DFT results

TiSn₂Se₃S₃ (R3) by rev-vdW-DF2 -> enthalpy of formation -0.7 eV/atom
Ag2MnI6 (Fm-3m) by MS1 -> total magnetic moment per atom 0.3 μB per atom
MgHg₃S₄ (R3m), +0.8% biaxial strain in the (0001) plane by MS0 -> elastic strain energy 0.921 meV atom⁻¹, mean biaxial stress (tension positive) 0.812 GPa
NpO₂F₂ (R3̄m), +1% uniaxial strain along [11-20] by HISS -> computed energy gap 5.4 eV
Li2O (Pnma), at 16 GPa by HSE06+BSE -> lowest direct exciton binding energy 1.177 eV, energy of the first bright exciton 7.935 eV, refractive index at 589 nm including excitonic effects 1.773 [experimental value: Li2O (Fm-3m) at ambient pressure: refractive index 1.644 (at 589 nm, handbook value)]
Ag₂MgCl₂Br₂ (Cmmm) by SevenNet-0+D3(BJ) (machine-learned potential) -> lowest optical phonon frequency at Γ (imaginary shown as negative) 17.71 cm⁻¹
alpha-O (C2/m), +2% uniaxial strain along [010], other dimensions held by rVV10 -> largest single-site spin moment (m_max) 0.645 μ_B
LiIn₃ (Pm3̄m) by GGA-PBEsol -> computed energy gap 0.0 eV
cubic perovskite NaTaO₃ by MACE-MPA-0+D3(BJ) (machine-learned potential) -> total energy with respect to the Fd3̄m structure -97.85 meV atom⁻¹
SnSi₃O₈ (C2), +4.5% biaxial strain in the (001) plane by HSE06@PBE (remark: doubtful: the cells may differ in a second way, such as a distortion that only some of them made, so their differences needn't come from the stated change) -> computed lowest direct band-gap energy E_dir 5.535 eV
MoC (P6₃/mmc) by PBEsol+DMFT -> largest lasting magnetic moment of any d shell in the paramagnetic regime 0.091 μ_B, largest instantaneous d-shell magnetic moment 1.721 μ_B, quasiparticle mass renormalisation 1.088
Hf₄BP₃ (Pm3̄m) by HSE12s -> N(E) within ~0.2 eV of EF 0.266 states/eV per atom
Rh₂NiAg₃ (C2/m) by r²SCAN -> mean bond length between the Rh site and its 12 nearest neighbours 2.783 Å
hematite (Fe₂O₃), +2.25% shear strain between [11-20] and [0001] by MS-B86bl -> N(E) within ~0.2 eV of EF 0.274 states/eV per atom, spin polarisation near the Fermi level -30.80 %, largest single-site spin moment (m_max) 4.168 μ_B [experimental value: unstrained Fe2O3 (α, corundum, R-3c): ordered moment 5 μB (for Fe, approximate, neutron diffraction)]
MgSc5Cu3Ni3 (Imm2) by MS-B86bl (remark: doubtful: it includes the strain energy of another functional's geometry) -> enthalpy of formation -0.3 eV/atom
NbWGe (P4/nmm) by r²SCAN -> enthalpy of formation -0.2 eV/atom
CoPtIr2Si5 (P3m1) by vdW-DF-cx (remark: doubtful: it includes the strain energy of another functional's geometry) -> enthalpy of formation -0.4 eV/atom
ZrS3 (Cmcm) by GFN1-xTB (tight binding) (remark: doubtful: it relaxed to a cell whose proportions differ from the given one's by over 8%) -> conduction-band effective mass 0.58 mₑ
Li₂TlAsS₄ (I4̄2m) by DD-r²SCANH -> computed energy gap 2.7 eV
Y₃Sc₃Al₂N₈ (R3m) by GGA-PBEsol -> lowest optical phonon frequency at Γ (imaginary shown as negative) 67.24 cm⁻¹
Hf2CrIr (P4/mmm) by SevenNet-0 (machine-learned potential) -> arithmetic mean of the Voigt and Reuss shear moduli 37.42 GPa, isotropic Young's modulus in the Voigt–Reuss–Hill (VRH) scheme 105.0 GPa, elastic stiffness coefficient c11 230.9 GPa, elastic stiffness coefficient c12 172.5 GPa, elastic stiffness coefficient c13 152.5 GPa, elastic stiffness coefficient c33 212.1 GPa
Ti₃NbC₂N₂ (R3̄m) by GGA-PBEsol -> enthalpy of formation -1.4 eV/atom
BaLuP₂O₈ (P3̄m1), -2% biaxial strain in the (0001) plane by r²SCAN -> volume per atom 15 Å³ per atom
CdSiP₂ (P4̄m2) by GGA-PBEsol -> enthalpy of formation -0.1 eV/atom [experimental value: CdSiP2 (I-42d): formation enthalpy -108.8 kJ/mol]